Simulation summary

| Formula | Symmetry | Case | Functional | Remark | Result | measured |
|---|---|---|---|---|---|---|
| rhombohedral ordered AlAs0.4Sb0.6 | R3m | in the Ga5As2Sb3 lattice | DFT (PBEsol) | - | minimum optical phonon frequency ω_min at the Γ point (imaginary modes negative) 38.34 cm⁻¹ | - |
| orthorhombic Cd2Be2SeTe3 | Amm2 | - | DFT (PBEsol) | doubtful | low-frequency dielectric constant 10.9 | - |
| monoclinic Ga3AlP2Sb2 | Pm | - | PET-MAD-S 1.6 (machine-learned potential) | - | bulk modulus 62 GPa | - |
| Ba4PbTe5 | I4/mmm | - | DFT (PBEsol) | - | E_form -1.49 eV/atom | - |
| K2Li3I5 | C2/m | +1.8% shear strain between [001] and [010] | DFT (PBEsol) | without LO-TO splitting | highest Γ-point phonon frequency 317 cm⁻¹ | - |
| monoclinic BiIn2SbSe4 | P2/m | under biaxial strain of +1.6% in the (001) plane, other dimensions fixed | PET-OMAD-S (machine-learned potential) | - | E_strain 4.201 meV atom⁻¹; average in-plane stress (tensile positive) 1.504 GPa | - |
| rhombohedral LuRb3Cl6 | R-3 | - | WC | - | electron effective mass m* 0.46 mₑ | - |
| trigonal GaMnInF6 | P312 | (0001) in-plane biaxial strain of -3% | DFT (r2SCAN) | - | cell volume per atom 16.2 Å³/atom | - |
| monoclinic SnPbMg2Te4 | P2/m | - | DFT-LDA | doubtful: it includes the strain energy of another functional's geometry | E_form -0.55 eV/atom | - |
| cubic barium yttrium oxide | Fd-3m | (110) in-plane biaxial strain of +0.75% | DFT (r2SCAN) | - | computed E_gap 3.87 eV | - |
| hexagonal Au2Nb | P6/mmm | - | DFT (r2SCAN) | - | unit-cell edge length a 4.663 Å; length of lattice vector c 2.743 Å; calculated density 15.66 g cm⁻³; mean nearest-neighbor separation 2.709 Å | a = 4.63, c = 2.73 Å (diffraction) |
| tetragonal Cu2AgAu3 | P4/mmm | in the Pd3AgCu2 lattice | r²SCAN+SOC | - | DOS within ~0.2 eV of EF 0.254 states/eV per atom | - |
| NbIrSn | F-43m | +0.8% biaxial strain in the (001) plane | optB86b-vdW | - | computed E_gap 0.58 eV | - |
| chalcopyrite beryllium silicon nitride | I-42d | - | DFT (PBEsol) | without LO-TO splitting | highest Γ-point phonon frequency 884 cm⁻¹ | - |
| trigonal Al9CuTi2 | P-3m1 | - | EAM (force field) | without LO-TO splitting | highest Γ-point phonon frequency 304 cm⁻¹ | - |
| trigonal ZnPbSSe | P3m1 | - | PET-OMAD-S (machine-learned potential) | - | cell volume per atom 24.8 Å³/atom | - |
| MgZnSSe | P63mc | - | PET-MAD-S 1.6 (machine-learned potential) | - | lattice thermal conductivity at 300 K, averaged over x, y and z 15.27 W/m-K; lattice contribution to the thermal conductivity normal to the c axis at 300 K 17.68 W/m-K; lattice thermal conductivity κL along c at 300 K 10.45 W/m-K; isotopically pure lattice thermal conductivity κ_pure at 300 K, averaged over x, y and z 16.09 W/m-K | - |
| monoclinic HgZn2PI3 | Pm | - | PET-OMAD-S (machine-learned potential) | - | cell volume per atom 31.8 Å³/atom | - |
| Ag2GeTe2Se | Cmc21 | - | r²SCAN+rVV10 | - | cell volume per atom 28.8 Å³/atom | - |
| orthorhombic B5N3PAs | Imm2 | - | DFT (PBEsol) | - | bulk modulus 250 GPa | - |
| Al6BP7 | R3m | - | DFT (r2SCAN) | - | unit-cell edge length a 3.790 Å; length of lattice vector c 65.39 Å; calculated density 2.386 g cm⁻³; mean nearest-neighbor separation 2.284 Å | - |
| tetragonal SnSrK2Te4 | I-42m | - | PET-MAD-S 1.6 (machine-learned potential) | - | minimum optical phonon frequency ω_min at the Γ point (imaginary modes negative) 45.10 cm⁻¹ | - |
| Bi2S2Se | Immm | - | DFT (r2SCAN) | - | calculated density 6.179 g cm⁻³; mean nearest-neighbor separation 2.828 Å; unit-cell edge length a 4.106 Å; b lattice parameter 5.560 Å; length of lattice vector c 13.21 Å; average distance from the Bi site to its 6 nearest neighbors 2.854 Å | - |
| D019 GaTi3 | P63/mmc | - | r²SCAN+rVV10 | - | cell volume per atom 16.0 Å³/atom | volume 16.54 Å³/atom (diffraction) |